First-principles data

Task: estimate the HSE06 result for the (110) LuZn2 surface [Imma] (9.1 Å film).
Answer: computed energy band gap 0.0 eV

Q: What does HSE06 give for the (010) ClHNiO surface [R3m] (9.7 Å film)?
A: The computed energy band gap is 4.0 eV.

Task: estimate the PBEsol+SOC result for the (11-20) Co3Fe surface [R-3m] (3.7 Å film).
Answer: computed energy band gap 0.0 eV

Q: What does LDA give for the (100) MoNb surface [P4/nmm] (9.0 Å film)?
A: The computed energy band gap is 0.0 eV.

Task: estimate the r2SCAN result for the (110) orthorhombic PtSi surface (7.6 Å film).
Answer: computed energy band gap 0.0 eV
Experiment gives bulk PtSi (B31, Pnma) a band gap of 0 eV (a metal, no gap).

Task: estimate the LDA result for Ni2Ru2Co4Si3Ge [Pm].
Answer: computed energy band gap 0.0 eV

Q: What does DSH give for In3Na4RhSe8 [R-3m]?
A: The computed energy band gap is 1.9 eV.

Task: estimate the OFR2 result for Cr4N [Fdd2].
Answer: computed energy band gap 0.0 eV

Q: What does HSE06 give for the (001) Au3Y surface [Pmmn] (10.2 Å film)?
A: The computed energy band gap is 0.0 eV.

Task: estimate the HISS result for an ultrathin sheet of H3NaO2 [Pbca] (2 layers).
Answer: computed energy band gap 6.5 eV

Task: estimate the HSE06 result for the (010) surface of Ag4CuIn [Amm2] (5.9 Å film).
Answer: computed energy band gap 0.0 eV

Task: estimate the HSE06 result for the (100) Ag2SnZn2 surface [P4/mbm] (3.9 Å film).
Answer: computed energy band gap 0.0 eV

Q: What does HSE06 give for the (11-20) Pd4Sc2YZn surface [R-3m] (9.1 Å film)?
A: The computed energy band gap is 0.0 eV.

Q: What does HSE06 give for the (001) pyrite-type FeTe2 surface (9.3 Å film)?
A: The computed energy band gap is 1.6 eV.
When bulk FeTe2 (Pnnm) is measured, the band gap is 0.35 eV (electrical transport).

Task: estimate the BLYP result for the (11-20) InS2Te surface [R-3m] (13.2 Å film).
Answer: computed energy band gap 0.0 eV

Q: What does LDA give for the (100) CsF4Sb surface [C2] (3.8 Å film)?
A: The computed energy band gap is 4.0 eV.

Q: What does HSE06 give for the (100) surface of Mg2ScZn [I4/mmm] (9.0 Å film)?
A: The computed energy band gap is 0.0 eV.

Q: What does rev-vdW-DF2 give for Mo2Se4Te2W [Cm]?
A: The computed energy band gap is 0.8 eV.

Task: estimate the HISS result for HfRuSb [F-43m].
Answer: computed energy band gap 0.0 eV

Q: What does HSE06 give for SiTa2 [I4/mcm]?
A: The computed energy band gap is 0.0 eV.
As measured, SiTa2 (I4/mcm) has a band gap of 0 eV (metallic, no gap).

Q: What does PBEsol give for the (11-20) AsCuMg surface [P3m1] (8.2 Å film)?
A: The computed energy band gap is 0.2 eV.

Q: What does HSE06 give for Co2PdSc3 [P4/mmm]?
A: The computed energy band gap is 0.0 eV.

Task: estimate the HSE06 result for the (001) surface of Ba2GaSe [Cmcm] (9.1 Å film).
Answer: computed energy band gap 0.0 eV

Task: estimate the HSE06 result for C4N4NbTa6W [Fmm2].
Answer: computed energy band gap 0.0 eV

Q: What does HSE06 give for AuCl6CuRb2 [I4/mmm]?
A: The computed energy band gap is 1.3 eV.

Q: What does PBEsol give for a (010) thin film of AlTa3 (about 10 Å thick (on the ordered crystal's own axes))?
A: The computed energy band gap is 0.0 eV.

Task: estimate the HSE06 result for the (100) paramontroseite O2V surface [Pnma] (18.5 Å film).
Answer: computed energy band gap 0.0 eV
As measured, bulk O2V (monoclinic) has a band gap of 0.7 eV (semiconducting phase below 68 C).

Task: estimate the r2SCAN result for TaW2 [P63/mmc].
Answer: computed energy band gap 0.0 eV

Q: What does r2SCAN give for a (100) film of HfTa2Al2 (about 11 Å thick (on the ordered crystal's own axes), with Mg for the outermost Al)?
A: The computed energy band gap is 0.0 eV.

Task: estimate the PBEsol+D3(BJ) result for a sheet of BiSb2GaTe6 [Cm] (2 layers).
Answer: computed energy band gap 0.4 eV

Q: What does LDA give for an ultrathin sheet of epsilon-InSe [P-6m2] (1 layer)?
A: The computed energy band gap is 1.4 eV.
When InSe (P-6m2) is measured, the optical gap is 1.9 eV (film, 2 layers, 300 K, photoluminescence).

Q: What does PBEsol give for the (10-10) Al3RuTi2 surface [P6_3/mmc] (8.8 Å film)?
A: The computed energy band gap is 0.0 eV.